First-principles data

MgCdZn2S4 [P3m1]
functional: GGA-PBEsol
a: 3.915 angstrom
c-axis lattice parameter: 12.89 angstrom
calculated density: 3.839 g/cm3
mean nearest-neighbour (NN) spacing: 2.363 angstrom
mean S–neighbor distance (4 nearest neighbors): 2.406 angstrom

In2Ga4PSb3As2 [Pm]
functional: GGA-PBE
In2Ga4PAs5–In2Ga4PSb5 mixing energy (Pm endmembers as reference): 26.63 meV/atom

Lu2InAl2As [Amm2], (0 1 0) surface, 6.3-Å-thick slab
functional: GGA-PBE
average DOS within approximately ±0.2 eV of the Fermi level: 0.501 states/eV per atom

MgCdS2 [R3m], (11-20) surface, 6.1-Å-thick slab
functional: SevenNet-0+D3(BJ) (machine-learned potential)
surface formation energy: 0.73 J/m²

delafossite silver chromium dioxide [R-3m], (10-10) surface, 5.2-Å-thick slab
functional: GGA-PBE
remark: not the ground state
surface formation energy: 1.33 J/m²

NiZn, (110) thin film, thickness ≈ 12 Å, Ag substituted for the outermost Zn
functional: AM05
remark: doubtful
average DOS within approximately ±0.2 eV of the Fermi level: 0.553 states/eV per atom

α-silver difluoride [Pbca], nanosheet, 1 ML
functional: r2SCAN+D3(BJ)
workfunction: 7.26 eV

Ta2VC3 [P-3m1]
functional: revPBE
average DOS within approximately ±0.2 eV of the Fermi level: 0.402 states/eV per atom

magnesium germanium nitride [P3m1], (11-20) surface, 9.6-Å-thick slab
functional: GGA-PBE
electron affinity (EA): 4.01 eV

indium(II) telluride [C2/m]
functional: PET-MAD-S 1.6+D3(BJ) (machine-learned potential)
remark: doubtful: it relaxed to a cell whose proportions differ from the given one's by over 8%
formation energy: -0.44 eV per atom
experiment: InTe (I4/mcm): formation enthalpy = -71.2 kJ/mol (298.15 K, direct synthesis in a calorimetric bomb)

InGa5P5As [P3m1], Ti(Ga) center (site 4 of 5), x_Ti = 20%
functional: RPBE
total spin moment per cell: 1 Bohr magnetons
maximum local spin moment: 0.906 Bohr magnetons

lanthanum tritelluride [Cmcm], nanosheet, 1 ML
functional: PBE+D3(BJ)
remark: doubtful
cleaving energy: 0.53 J/m²

ZrSnSTeSe2, nanosheet
functional: SevenNet-l3i5 (machine-learned potential)
formation energy: -0.79 eV per atom

TaNbVN3 [P3], v(Nb)^{0} center, calculated in a cell of 36 atoms
functional: GGA-PBEsol
average DOS within approximately ±0.4 eV of the Fermi level: 0.266 states/eV per atom

molybdenum monophosphide [P-6m2], (11-20) surface, 11.2-Å-thick slab
functional: GGA-PBEsol
surface formation energy: 2.71 J/m²

Ge2PBr, nanosheet, +2% in-plane biaxial strain
functional: GGA-PBEsol
ionisation energy: 5.51 eV

strontium, (10-10) thin film, thickness ≈ 7 Å, La substituted for the outermost Sr
functional: GGA-PBEsol
calculated band gap: 0.00 eV

elemental selenium [Pm-3m]
functional: GGA-PBEsol
average DOS within approximately ±0.4 eV of the Fermi level: 0.494 states/eV per atom

Cu3Sn, (0001) thin film, thickness ≈ 9 Å, Au substituted for the outermost Sn
functional: GGA-PBEsol
remark: doubtful
average DOS within approximately ±0.2 eV of the Fermi level: 0.275 states/eV per atom

YCu [Pm-3m], (1 1 0) surface, 9.7-Å-thick slab
functional: GGA-PBEsol
workfunction: 3.26 eV

gamma-TiAl [P4/mmm], (110) surface, 12.0 Å film
functional: r²SCAN
workfunction: 4.14 eV

TaMoN2 [P-3m1]
functional: GGA-PBEsol
stiffness matrix element C13: 207.7 GPa
stiffness matrix element C33: 823.6 GPa
stiffness matrix element C44: 288.1 GPa

CsTlClI [P4mm], (110) surface, 14.1 Å film
functional: HSE06@PBE
calculated band gap: 3.71 eV

NaBiSe2 [R3m]
functional: GGA-PBEsol
a: 4.911 angstrom
c-axis lattice parameter: 19.14 angstrom

PtSn4 [Ccce], (0 0 1) surface, 6.5-Å-thick slab
functional: DFT-LDA
workfunction: 4.33 eV
experiment: PtSn4 (orthorhombic PtSn4, Ccce): work function = 4.7 eV (film, (010) face, photoemission secondary electron cut-off)

Hf3TiN4 [Pm-3m]
functional: r2SCAN+rVV10
average DOS within approximately ±0.4 eV of the Fermi level: 0.357 states/eV per atom

GaAlTe2 [P3m1]
functional: MS2
electron band mass: 0.36 m₀

wurtzite carborundum, In(Si) center, -0.75% (0001) epitaxial strain, dopant fraction 1/18
functional: RPBE
remark: doubtful
total spin moment per cell: 0.334 Bohr magnetons
maximum local spin moment: 0.030 Bohr magnetons

cadmium metastannate, (0001) thin film, slab thickness of about 15 Å, surface indexed in the ordered cell
functional: HSE06@PBE
electron affinity (EA): 4.41 eV

PdNiSi [P-62m]
functional: GGA-PBEsol
average DOS within approximately ±0.4 eV of the Fermi level: 0.234 states/eV per atom

In3GaTeSe3 [P3m1]
functional: PBE+D3(BJ)
mean atomic volume: 29.8 Å³/atom

SnGeSeTe [R3m], (11-20) surface, 6.3 Å film
functional: HSE06@PBE
calculated band gap: 0.97 eV